Calculated properties

PBE predicts that a neutral Y vacancy (site 2 of 2) in Y4AsO4Cl (P2/m) (30-atom cell) has a total magnetic moment per cell of 1 μB and a highest spin moment of any atom of 0.183 μB. PBE predicts that a neutral Al antisite on the Y site in YAl2N3 (P-3m1, no. 164) (periodic cell with 24 atoms) has an average outward displacement of the defect's nearest neighbors of -0.135 angstrom and a largest atomic shift in the host crystal of 0.136 angstrom. LDA predicts that Bi substituting for Hf in HfSiO4 (F-43m) (1 in 4) has a total magnetic moment per cell of 1 μB and a highest spin moment of any atom of 0.140 μB. PBE gives the neutral Ge vacancy (site 2 of 3) in a sheet of GeP (germanium phosphide) (periodic cell with 36 atoms) (remark: doubtful) a workfunction of 5.5 eV. PBEsol predicts that zinc-blende AlAs (F-43m) has a static ε_r of 12. Experimentally, it has a static permittivity of 10.06 (300 K, derived from the measured refractive index). PBE+D3 gives a (11-20) slab of ZnSiPAs (R3m, no. 160) (9.7 Å thin film) (remark: doubtful: it includes the strain energy of another functional's geometry) a surface energy σ of 0.6 J/m2. HSE06 predicts that F on the O site (site 3 of 8) in Hf2TiVO8 (Pm, no. 6) (1 out of 16) (remark: doubtful) has a theoretical widest gap in the density of states around E_F of 1.550 eV. LDA gives the (11-20) surface of TiS (P-6m2) (6.5 Å film) a workfunction of 3.9 eV.